How well do first-principles methods describe Mn2Al3Si3O11(OH)3 (P21/m)?

### Volume
| source | value | notes |
|---|---|---|
| B3LYP | 9.33 Å³/atom | calculated |
| vdW-DF-cx | 9.12 Å³/atom | calculated |
| DFT (PBE) | 9.38 Å³/atom | calculated |
| rVV10 | 9.39 Å³/atom | calculated |
| HSE06 hybrid DFT | 9.12 Å³/atom | calculated |
| optB88-vdW | 9.24 Å³/atom | calculated |
| DFT-LDA | 8.72 Å³/atom | calculated |
| optB86b-vdW | 9.18 Å³/atom | calculated |
| r2SCAN0 | 8.95 Å³/atom | calculated |
| PBE0 | 9.11 Å³/atom | calculated |
| DFT (PBEsol) | 9.05 Å³/atom | calculated |
| revTPSS | 9.19 Å³/atom | calculated |
| r2SCAN+D4 | 9.01 Å³/atom | calculated |
| r2SCAN meta-GGA | 9.08 Å³/atom | calculated |
| expt. | 9.33 Å³/atom | diffraction |